DFT results

- H₅P₂O₂Cl₅ (space group P1): r²SCAN+D3 magnetic moment 0.0 μB per atom
- SnAg₂Br₂F₄ (space group I4/mmm): r²SCAN+rVV10 formation energy -1.6 eV per atom
- ZrScYEuO₆ (space group P2₁): r2SCAN volume 13 Å³ per atom
- K₂IBr (space group Fm-3m): HSE06 calculated least direct gap 5.19 eV
- LiMnCr2O6 (space group R3): r2SCAN magnetic moment 0.0 μB per atom
- lithium cobalt germanide LiCoGe (space group P-3m1): r2SCAN magnetic moment 0.0 μB per atom
- dicobalt phosphide (space group Fm-3m), ISPIN = 1: r2SCAN formation energy -0.5 eV per atom; vs lab value: Co2P (Pnma): formation enthalpy -196 kJ/mol (298 K)
- SrPdIn4 (space group Cmcm): r2SCAN volume 25 Å³ per atom
- bismuth nickel manganese oxide (space group R-3): r²SCAN+U formation energy -1.5 eV per atom
- iron trichloride (space group C2/c): r²SCAN+U+rVV10 calculated least direct gap 1.98 eV
- caesium tetrafluoroaluminate (space group P4/mmm): r2SCAN density 4.36 g/cm³, energy above competing phases 10 meV/atom, cohesive energy 4.94 eV/atom
- intermetallic HfPdGa (space group P-62c): PBE volume 17 Å³ per atom; vs lab value: volume 16.99 Å³/atom (293 K, diffraction)
- potassium lithium iron oxide KLiFe₂O₄ (space group Ama2): r2SCAN volume 15 Å³ per atom
- SnTlSbO₆ (space group P4₂nm): r²SCAN+rVV10 volume 13 Å³ per atom
- sarcopside iron(II) orthophosphate (space group P2₁/c): r²SCAN+U (remark: the magnetic order is undecided) largest atomic moment 3.49 μB, magnetisation 0.31 T, lead of parallel spins over the best other order -9 meV per magnetic atom
- Lu₂CO (space group R-3m): r2SCAN formation energy -2.0 eV per atom
- UCsO₃I (space group Cmcm): r2SCAN calculated least direct gap 1.85 eV
- ThRhGa (space group P-62m): r2SCAN density 11.02 g/cm³, energy above competing phases -56 meV/atom, cohesive energy 5.69 eV/atom, states at Fermi level 0.59 per eV per atom
- rubidium potassium vanadium oxide Rb₂K₂V₂O₇ (space group C2/m): r2SCAN volume 18 Å³ per atom
- La4N2Te3 (space group C2/m): r²SCANh formation energy -1.9 eV per atom
- cesium hexachlorobismuthate(III) (space group I4/m): HSE06 calculated least direct gap 5.04 eV
- AcPaO4 (space group R-3m): r2SCAN formation energy -3.9 eV per atom
- AlCdBO₄ (space group I-4): r2SCAN density 4.49 g/cm³, energy above competing phases 15 meV/atom, cohesive energy 5.66 eV/atom
- Yb₂CCl₂ (space group P-3m1): r2SCAN formation energy -1.5 eV per atom